DFT results

compound	symmetry	system	theory	remark	result	expt.
(Lu₁₂)(Al₇Sc₁)(Ga₈Al₄)O₄₈:Ce garnet	-	-	ΔSCF with PBEsol	-	energy of the emitted photon 2.716 eV	-
α-ZrNCl	Pmmn	-	HSE06+D3	-	average volume per atom 19 A^3/atom	ZrNCl (R-3m): volume = 17.29 Å³/atom (diffraction)
UO₂Br₂	Pnma	-	r2SCAN	-	average volume per atom 24 A^3/atom	-
Rh6PbP4	P-6m2	-	PBE	-	volumetric mass density 9.81 g/cm³; signed distance to the hull of all other phases (positive above) 101 meV per atom; E_coh per atom 5.24 eV/atom; Fermi-level density of states 0.58 per eV per atom	-
K2ZnO2	Ibam	gap: HSE06, wavelength: 589, thickness: 500	an independent-particle absorption spectrum (r2SCAN, shifted to HSE06's gap)	-	calculated offset of the absorption edge above Eg 0.07 eV; RI at 589 nm 1.77; 589 nm birefringence 0.071	-
Mg₉Rh₆Pt₄Al₂	I4/mmm	-	r2SCAN	-	volumetric mass density 8.86 g/cm³; signed distance to the hull of all other phases (positive above) 23 meV per atom; E_coh per atom 4.50 eV/atom; Fermi-level density of states 0.22 per eV per atom	-
substitutional complex of seven C atoms occupying B(-1,0), B(0,0), B(1,0), B(1,1), N(-1,-1), N(0,-1), N(1,0) and one Be atom occupying B(0,1) in hexagonal BN subjected to (0, +1)% strain	-	-	our DFT code (PBE)	-	zero-phonon transition energy 2.540 eV; total Huang–Rhys factor S 0.615; radiative time constant τR 2.74 ns; triplet energy relative to the ground state 2.31 eV	-
Te–Al in 4 µm of silicon, doped to 1e16 cm⁻³	-	-	VASP (PBE, one k-point)	-	first level above the valence band edge 0.834 eV; position of the last level below the conduction band minimum (CBM) 0.321 eV; log₁₀ of the current density under dark conditions -20.0 A/cm²	-
WS₂:Ta (N_Ta = 10^19.47 cm⁻³, T_growth = 750 °C, anion share = 0.6)	-	-	VASP (PBEsol)	-	log10 of the hole concentration in cm⁻³ 18.95; acceptor ionization energy 0.110 eV; common logarithm of the solubility per cubic centimeter 20.78; supersaturation (μ − μ_sat) -0.729 eV	-
Mg2HfTa6O11	P-3m1	-	r2SCAN	-	average volume per atom 12 A^3/atom	-
CoNiAl₂	Fm3̄m	-	r2SCAN	-	average volume per atom 12 A^3/atom	-
H in Ir with 100 ppm Pd at 490 °C	-	-	PBE with harmonic transition-state theory and trapping	-	log10(D_app [m²/s]) -9.810	-
Hf₂Br₆Cl	P1̄	-	HSE06	-	calculated smallest direct band-gap energy Eg,dir 1.12 eV	-
gallium-doped silicon with a dopant concentration of 10^20.37 cm⁻³, grown at 1200 °C under a hydrogen partial pressure of 10^0 bar and subsequently annealed at 600 °C	-	-	VASP (PBEsol with hybrid band edges)	in holes, at the solubility limit	common logarithm of the doping limit per cubic centimetre 20.04	-
KTlO	C2/m	-	HSE06	-	calculated smallest direct band-gap energy Eg,dir 2.48 eV	-
NpCdPb₂	P4/mmm	-	r2SCAN	-	average volume per atom 27 A^3/atom	-
SnF3	R-3	-	r2SCAN	-	ΔEf -2.6 eV/atom	-
CoSn2TaS8	Pm	-	r2SCAN+rVV10	-	calculated bandgap 0.7 eV	-
Hf₂Ge₃Te	Cmcm	-	r2SCAN+rVV10	-	ΔEf -0.7 eV/atom	-
(110) half-Heusler ZrIrAs surface	-	-	r2SCAN+rVV10	-	CBM depth below vacuum (semi-local functional) 3.49 eV; semilocal IP 4.21 eV	-
Na₂BaV₄N₈	P4mm	-	r2SCAN	-	average volume per atom 15 A^3/atom	-
SnSe:Na (N_Na = 10^19.55 cm⁻³, T_growth = 575 °C, anion share = 1)	-	-	our DFT code (r2SCAN)	-	log10 of the hole concentration in cm⁻³ 20.20; compensating charge density (log10 of the value in cm⁻³) 14.81; common logarithm of the solubility per cubic centimeter 20.50; supersaturation (μ − μ_sat) -0.257 eV	-
Li₂RuGe	F4̄3m	-	r2SCAN	-	volumetric mass density 6.07 g/cm³; signed distance to the hull of all other phases (positive above) 56 meV per atom; E_coh per atom 3.60 eV/atom; Fermi-level density of states 0.38 per eV per atom	-
(101) Th₂SbN₂ surface	I4/mmm	-	r2SCAN+rVV10	-	surface energy per unit area 1.1 J m-2	-
Mg–P in Ga35In1N36	-	-	VASP (PBE)	-	defect level (VBM = 0) 0.5934 eV; temperature of the DLTS peak maximum 275 K; photoluminescence (PL) transition energy 2.37 eV; coefficient of radiative electron capture 1.53 10⁻¹³ cm³/s	-
(001) LaCo₂Ge₂ surface	I4/mmm	-	PET-MAD, on a structure that it relaxed and DFT didn't	-	adsorption energy of atomic carbon with the structure optimized and evaluated by a machine-learning potential 3.74 eV; E_ads(CH₃) from MLIP relaxation 0.41 eV; difference in adsorption energies (C minus CH₃) from geometry optimisation with a machine-learned force field 3.33 eV	-
B20 RhGe	P2₁3	-	r2SCAN	-	ΔEf -0.5 eV/atom	RhGe (Pnma): formation enthalpy = -110 kJ/mol, or -0.59 eV per atom (by direct synthesis calorimetry)
(0001) MgNi₂In₂Sn surface	R3m	-	RPBE	-	hydrogen adsorption energy calculated with the RPBE functional -0.08 eV; ΔE_CO* (RPBE) -1.14 eV; difference in adsorption energy (H minus CO) calculated with the RPBE functional 1.05 eV	-
InP: InP with 1 P, 1 Si, 1 Zn and 1 H added, and 2 In removed, structure efe27c	-	-	our DFT code (PBEsol)	-	E − E_initial -2.26 eV	-
SiO2: α-quartz with 1 B added, and 1 O and 1 Si removed, in charge state −1, structure 019293	-	-	our DFT code (PBEsol)	-	E − E_initial -4.18 eV	-
ZrCuGeAs	P4/nmm	-	r2SCAN	-	magnetic moment per atom 0.0 μ_B/atom	-
(010) LaAu₂ surface	Imma	-	r2SCAN+rVV10	-	surface energy per unit area 1.2 J m-2	-